manganese dibromide (space group C2/m) (under an applied pressure of 0.5 GPa) was studied in vdW-DF-C09, where its magnetization M equals 0.00 Bohr magnetons per atom.

Within HSE06, lithium indium telluride (space group P3m1) is found to have a calculated smallest valence-to-conduction band gap at the same k-point of 0.525 eV. When LiInTe2 (tetragonal, I-42d) is measured, the band gap is 1.5 eV (direct).

Within PBEsol, Co3Pt2Ni3 (space group Pm) is found to have a mean atomic volume of 11.9 Å^3/atom.

LaBiGa2O6 (space group P4/mmm) (under an applied pressure of 3 GPa) was studied in mBJ (remark: doubtful), where its reciprocal of the direction-averaged inverse hole effective mass equals 1.380 m0.

Within SCAN, ordered KCl0.5Br0.5 (space group R-3m) (+0.75% biaxial strain parallel to (0001)) is found to have a calculated smallest valence-to-conduction band gap at the same k-point of 5.268 eV.

BeSrF4 (space group Pmmn) was studied in RPBE (remark: doubtful), where its reciprocal of the direction-averaged inverse hole effective mass equals 4.341 m0.

Within LDA, iron palladium (space group Pm-3m) (under an applied pressure of 4.5 GPa) (remark: not the ground state) is found to have a mean atomic volume of 12.8 Å^3/atom.

Within RPBE, calcium orthogermanate (space group P2_1/c) is found to have a reciprocal of the direction-averaged inverse hole effective mass of 7.468 m0.

orthorhombic NaO4Cl (space group Cmcm) was studied in MACE-MPA-0 (machine-learned potential), where its ΔEf equals -0.75 eV atom⁻¹. Experimentally, it has a formation enthalpy of -383.3 kJ/mol (298 K).

BaNbPO2 (space group P4/mmm) was studied in MACE-MPA-0 (machine-learned potential), where its mean atomic volume equals 17.6 Å^3/atom.

cubic gallium(III) phosphide was studied in GFN1-xTB (tight binding), where its G_Hill equals 39.64 GPa, its Hill-averaged Young's modulus equals 99.69 GPa, its C11 equals 105.5 GPa, its C12 equals 50.07 GPa, its C44 equals 50.38 GPa and its polycrystalline Poisson's ratio ν (Hill average) equals 0.258. Experiment gives it a shear modulus of 55.3 GPa (isotropic average of measured elastic constants), a Young's modulus of 140 GPa, a C11 of 140.5 GPa (298 K), a C12 of 62.03 GPa (zinc blende, 300 K), a C44 of 70.5 GPa (single crystal, 298 K) and a Poisson's ratio of 0.31 (single crystal).

Within rev-vdW-DF2, Sn2SbS2I3 (space group Cmcm) (+2% biaxial strain parallel to (010)) is found to have a mean atomic volume of 30.9 Å^3/atom.

PtPdAuCd (space group P2/m) was studied in PET-OMat-S (machine-learned potential), where its mean atomic volume equals 17.0 Å^3/atom.

SnBiBr (space group P3m1) was studied in r2SCAN+D3(BJ) (remark: doubtful), where its density of states N(E) averaged over approximately EF ± 0.2 eV equals 0.270 states/eV per atom.

Within PW91, VMoN2 (space group P-6m2) (remark: doubtful: it includes the strain energy of another functional's geometry) is found to have a ΔEf of -1.02 eV atom⁻¹.

Within GFN1-xTB (tight binding), TaW3S8 (space group Cm) (-2% biaxial strain in the (100) plane) is found to have a density of states N(E) averaged over approximately EF ± 0.4 eV of 0.337 states/eV per atom, an energy relative to the unstrained structure of 9.662 meV atom⁻¹ and an avg. in-plane stress (+ = tension) of -4.904 GPa.